Simulation summary

crystal, symmetry, system, measured, theory, volume [Å³ per atom]
chalcopyrite magnesium silicon arsenide, -, -, -, r2SCAN+D4, 23.1
Sc3CuPt, #13, superlattice period 2 + 2, -, HSE06, 20.4
Hf2Zr2FeCoNi2, #38, superlattice period 1 + 1, -, r2SCAN, 16.0
molybdenum trioxide, #173, -, MoO3 (Pnma): volume 12.69 Å³/atom (diffraction), PET-MAD-S 1.6 (machine-learned potential), 12.2
KAgBr2, #123, superlattice period 1 + 1, -, WC, 27.9
IrPb2, #225, -, -, rSCAN, 24.2
Heusler MnCo2Sn, -, -, volume 13.57 Å³/atom (diffraction), r2SCAN, 13.2
ordered CrRuFeIn0.5Ga0.5, #115, superlattice period 1 + 1, -, N12, 12.9